Simulation summary

According to PET-OMat-S (machine-learned potential), Ge3Si3N8 (R3) has an enthalpy of formation of -0.5 eV atom⁻¹.
At the PET-OMAD-S+D3(BJ) (machine-learned potential) level, WMoS4 (P-6m2) (P = 1.5 GPa) shows a volume of 16 Å³ per atom.
At the DFT (PBE) level, an isolated sheet of HfSTe shows a length of lattice vector a of 3.802 angstrom, a mean nearest-neighbour distance of 2.669 angstrom and a height difference Δz between the highest and lowest atoms of 3.203 angstrom.
When unstrained LaAlO3 (pseudocubic perovskite, R-3c) is measured, the density is 6.51 g/cm³ (single crystal, 298 K). At the DFT (PBE) level, cubic perovskite LaAlO3 (+2% uniaxial strain parallel to [001]) shows a theoretical density of 6.359 g/cm3, a mean nearest-neighbour distance of 2.062 angstrom, a shortest Al nearest-neighbour distance of 1.895 angstrom, a maximum distance from Al to its first-shell neighbors of 1.943 angstrom and a mean transverse normal strain of -0.526 %.
At the MACE-MPA-0+D3(BJ) (machine-learned potential) level, MgSiO3 (C2/m) shows a lowest zone-center optical phonon frequency (negative if imaginary) of 165.0 cm^-1.
According to PET-OMat-S (machine-learned potential), Co3Cu (Cmmm) (remark: without LO-TO splitting) has a top zone-centre optical mode of 282 cm^-1.
At the rev-vdW-DF2 level, CaZnBr4 (P2/m) shows a ⟨d_NN⟩ (Ca site, 6-fold coordination) of 2.867 angstrom.
When SiO2 (P42/mnm) is measured, the volume is 7.75 Å³/atom (diffraction). According to DFT (PBEsol), rutile-type SiO2 has a volume of 8 Å³ per atom.